formula; symmetry; case; method; remark; result; measured
copper(II) chloride; P2_1/c, no. 14; -; LDA; -; largest on-site spin moment 0.465 Bohr magnetons; CuCl2 (monoclinic layered, C2/m): ordered moment = 0.5 μB (for Cu, 2 K, neutron powder diffraction)
ordered CuGa0.5Al0.5S2; I-4, no. 82; +3% uniaxial strain along [110], other dimensions held; PBEsol; -; "mh* (harmonic average over directions) 0.510 m₀; strain energy Es 6.923 meV atom⁻¹; uniaxial stress (tension positive) 4.146 GPa"; -
ScNbN2; P-6m2, no. 187; -; BLYP; doubtful: it includes the strain energy of another functional's geometry; E_f -1.7 eV atom⁻¹; -
Zr3PdNi3Bi4; Pm; -; r2SCAN; -; E_f -0.4 eV atom⁻¹; -
Pd2NiIn; P4/mmm, no. 123; on the lattice of Pd2AuIn; r2SCAN; doubtful: the run may have ended in a false, metastable or unconverged electronic or spin state; "arithmetic mean of the Voigt and Reuss shear moduli 32.75 GPa; modulus of elasticity (Hill average) 85.99 GPa; C11 101.7 GPa; C12 49.40 GPa; C13 68.51 GPa"; -
CaRhCoP2; I-4m2, no. 119; +1.5% biaxial strain in the (100) plane; BLYP; -; magnetic moment 0.1 μB/atom; -
CCl3F3Ge; C2/m; -; GW (G0W0 from r2SCAN); -; calculated minimum direct band gap 8.750 eV; -
tetragonal BaTiO3; P4mm; +3.6% shear strain between [100] and [001]; PBEsol; -; "photon energy at which the absorption coefficient reaches 10 μm⁻¹ 2.844 eV; reflectivity at 589 nm 22.20 %; refractive index at a wavelength of 589 nm 2.782; Im(ñ) at 589 nm 0.001; refractive index at a wavelength of 193 nm 2.152; Im(ñ) at 193 nm 0.740"; unstrained BaTiO3 (P4mm): refractive index = 2.4 (average index)
U2NBiS2; P-4m2, no. 115; -; rVV10; -; volume 21 Å³ per atom; -
lead telluride; P6_3/mmc, no. 194; -2% uniaxial strain along [0001]; PBEsol; -; "strain energy Es 1.743 meV atom⁻¹; uniaxial stress (tension positive) -0.798 GPa"; -
CoNi5; C2/m, no. 12; -1% biaxial strain in the (001) plane; PBEsol; -; magnetic moment 0.8 μB/atom; -
TiNb3Pd12; P-3m1, no. 164; -; PBEsol; -; E_f -0.5 eV atom⁻¹; -
ordered CdSi0.5Ge0.5P1.5As0.5; P1, no. 1; -; PBEsol; -; calculated minimum direct band gap 1.021 eV; -
ordered MgSe0.5S0.5; P-4m2, no. 115; -3% uniaxial strain along [100], other dimensions held; GLLB-SC; -; average electron effective mass 0.31 m₀; -
3C-silver; -; -0.75% biaxial strain in the (110) plane; WC; -; "DOS within ~0.2 eV of EF 0.268 states/eV per atom; mean magnitude of the group velocity on the Fermi surface 14.06 10⁵ m/s"; -
Co2PtMn; Pmmm, no. 47; -; HSE06; -; magnetic moment 0.0 μB/atom; -